DFT results

formula, symmetry, case, theory, remark, result, observed
GaAlSb2, #6, +1.6% uniaxial strain along [010], CHGNet 0.3.0 (machine-learned potential), -, volume 30 Å³ per atom, -
Zr2HfTaGe4, Pmmm, +0.5% biaxial strain in the (010) plane, PBE, -, lattice constant a 3.915 Å; lattice constant b 4.954 Å; lattice constant c 7.720 Å; density 9.231 g/cm³; mean distance to the nearest neighbour 2.739 Å; shortest distance from Zr to its first shell of neighbours 2.740 Å, -
PdAuAgBi, #166, at 20 GPa, PBEsol, -, density of states within about 0.2 eV of the Fermi level 0.239 states/eV per atom, -
MnCoSi, Pnma, -, LDA (VWN), -, density of states within about 0.4 eV of the Fermi level 0.955 states/eV per atom; spin polarisation near the Fermi level -0.16 %; largest spin moment on one atom 2.121 μB, "ordered moment = 3 μB (TiNiSi type, for Mn, approximate)"
Mg2AsCl, #160, +0.75% uniaxial strain along [0001], PBE, -, mean transverse strain -0.102 %, -
rock-salt lead(II) selenide, -, -, r2SCAN, -, bulk modulus 54 GPa, "bulk modulus = 47.9 GPa (rock salt, 298 K, high-pressure neutron powder diffraction)"
Sn2Si4CGe5, #8, -, PBE, -, density of states within about 0.4 eV of the Fermi level 0.135 states/eV per atom, -
fcc titanium, -, -, rev-vdW-DF2, -, bulk modulus 113 GPa, Ti (P63/mmc): bulk modulus = 105.1 GPa (300 K)
Zr4CN3, #166, "+1.5% biaxial strain in the (10-10) plane, other dimensions held", PBEsol, -, "density of states within about 0.2 eV of the Fermi level 0.306 states/eV per atom; energy relative to the unstrained cell 9.929 meV/atom; mean in-plane stress, positive in tension 8.683 GPa", -
titania-B, -, +2% uniaxial strain along [010], PET-OMAD-S (machine-learned potential), -, volume 12 Å³ per atom, unstrained TiO2 (P42/mnm): volume = 10.39 Å³/atom (diffraction)
LiZrNbAg, #25, +1% biaxial strain in the (100) plane, r2SCAN, -, calculated band gap 0.0 eV, -
CoNiSi4, #166, -1% biaxial strain in the (10-10) plane, PBEsol, -, "density of states within about 0.4 eV of the Fermi level 0.197 states/eV per atom; energy relative to the unstrained cell 2.667 meV/atom; mean in-plane stress, positive in tension -3.355 GPa", -
Sn6C5Ge, #156, at 2 GPa, LDA, -, density of states within about 0.4 eV of the Fermi level 0.165 states/eV per atom, -
MgZnO2, R-3m, -3% biaxial strain in the (0001) plane, PBEsol, -, static permittivity 14, -
Hg5S4Te, #119, +2% biaxial strain in the (100) plane, Stillinger-Weber (force field), -, volume 27 Å³ per atom, -
Re3MoO12, P4mm, on the lattice of W3MoO12, PBEsol, -, density of states within about 0.4 eV of the Fermi level 0.225 states/eV per atom, -
neodymium(III) oxide, #164, +1% biaxial strain in the (0001) plane, PBEsol, -, "largest spin moment on one atom 2.828 μB; energy relative to the unstrained cell 2.081 meV/atom; mean in-plane stress, positive in tension 2.460 GPa", "unstrained Nd2O3 (trigonal A-type, P-3m1): ordered moment = 1.87 μB (ceramic, for Nd, 0.28 K, neutron powder diffraction)"
Th2BiN2, #139, at 2 GPa, r2SCAN, -, lowest optical phonon at the zone centre (negative if imaginary) 57.51 cm⁻¹, -
Ag2InScO4, P-3m1, -1% biaxial strain in the (0001) plane, PBEsol, -, lattice constant a 3.198 Å; lattice constant c 12.50 Å; density 6.592 g/cm³; mean distance to the nearest neighbour 2.078 Å; shortest distance from Ag to its first shell of neighbours 2.055 Å; longest distance from Ag to its first shell of neighbours 2.070 Å, -
MgCuMn4O8, F-43m, -, MS2, doubtful, density of states within about 0.4 eV of the Fermi level 0.480 states/eV per atom; spin polarisation near the Fermi level -99.84 %, -
Sn2CO6, #5, -, LDA, doubtful, hole mass (harmonic mean over directions) 5.110 m_e, -
Hf2Ni2Sn, #127, -, PBE, -, volume 17 Å³ per atom, -
ScLuO3, #146, -, RPBE, -, calculated band gap 4.4 eV, -
CoCuIn2, #187, -, revPBE, -, calculated band gap 0.0 eV, -
In3GaTe2S2, #156, "+1.5% biaxial strain in the (0001) plane, other dimensions held", PBE0@PBE, -, calculated band gap 1.4 eV, -
ilmenite cadmium metastannate, #148, -, PBE, doubtful: it includes the strain energy of another functional's geometry, energy of formation -1.3 eV per atom, -
α-germanium monoselenide, -, -, GW (G0W0@PBEsol), -, calculated smallest direct gap 1.237 eV, "smallest direct gap = 1.15 eV (single crystal, room-temperature absorption)"
cubic perovskite strontium molybdate(IV), -, -, PBE, -, Poisson's ratio (Hill average) 0.312; longitudinal speed of sound in a polycrystal 6.897 km/s; transverse speed of sound in a polycrystal 3.604 km/s; elastic Debye temperature 513.8 K, "Debye temperature = 510 K (polycrystal, 89% dense, from elastic constants, ultrasonic pulse-echo sound speeds)"
1T-tin(IV) selenide, -, -, rev-vdW-DF2, -, mean electron mass 0.26 electron masses, electron mass = 0.4 m_e (trigonal)
Ga4TeSe3, P3m1, +2.4% uniaxial strain along [11-20], SevenNet-l3i5+D3(BJ) (machine-learned potential), -, "energy relative to the unstrained cell 2.228 meV/atom; uniaxial stress, positive in tension 1.123 GPa", -
KSrAl7Ge, #99, -, rSCAN, doubtful: it includes the strain energy of another functional's geometry, energy of formation -0.2 eV per atom, -
Hf2ZrSiO8, #115, at 1.5 GPa, MACE-MPA-0 (machine-learned potential), -, volume 11 Å³ per atom, -